{"formula": "KLuS2 (potassium lutetium sulfide)", "sg": "R-3m", "xc": "PBEsol", "hole conductivity effective mass (directional harmonic mean) [m_0]": 0.467}
{"formula": "TiV2NbSi8", "sg": "Pmm2", "case": "ε_biax = -1% in the (001) plane", "xc": "PET-OMat-S (machine-learned potential)", "volume [Å^3/atom]": 13.7}
{"formula": "perovskite rubidium manganese trifluoride", "sg": "Pm-3m", "case": "ε_biax = +0.8% in the (001) plane", "xc": "r²SCAN", "calculated band-gap energy [eV]": 3.70}
{"formula": "In6WO12", "sg": "R-3", "xc": "r²SCAN", "lattice constant a [Å]": 9.536, "lattice constant c [Å]": 8.973, "mass density [g/cm^3]": 7.506, "mean nearest-neighbour distance [Å]": 2.024, "shortest O–X distance (X in the first shell) [Å]": 1.933, "largest O–ligand distance in the first coordination shell [Å]": 2.255, "experimental value": "a = 9.472, c = 8.939 Å (diffraction)"}
{"formula": "Ge2Ga2Te5", "sg": "P-3m1", "case": "ε_biax = +2.4% in the (0001) plane", "xc": "LDA", "remark": "doubtful: the k-mesh, or the interpolation on it, may be too coarse", "D(E) averaged from about 0.2 eV below to about 0.2 eV above EF [states/eV per atom]": 0.341}
{"formula": "Ti4PdPt3Ge4", "sg": "P-43m", "xc": "GLLB-SC", "electron band mass [m_0]": 1.29}
{"formula": "Hf5CuSn3", "sg": "P6_3/mcm", "case": "at 8 GPa", "xc": "SevenNet-l3i5 (machine-learned potential)", "volume [Å^3/atom]": 19.5}
{"formula": "R8 germanium", "case": "ε_biax = +3% in the (0001) plane", "xc": "PBE", "D(E) averaged from about 0.2 eV below to about 0.2 eV above EF [states/eV per atom]": 0.159, "energy relative to the unstrained structure [meV atom⁻¹]": 14.84, "mean biaxial stress (tension positive) [GPa]": 3.429}
{"formula": "Ag2ClF", "sg": "P4/mmm", "xc": "r2SCAN+rVV10", "hole conductivity effective mass (directional harmonic mean) [m_0]": 0.614}
{"formula": "Sr2IrO2S2", "sg": "I4/mmm", "xc": "r²SCAN", "remark": "doubtful: it includes the strain energy of another functional's geometry", "formation energy [eV/atom]": -1.76}
{"formula": "Mn6Pt5Co", "sg": "Pmmm", "xc": "PET-OMat-S (machine-learned potential)", "volume [Å^3/atom]": 14.5}
{"formula": "Ag2InScF6", "sg": "Fm-3m", "xc": "vdW-DF-C09", "remark": "doubtful: it includes the strain energy of another functional's geometry", "formation energy [eV/atom]": -2.35}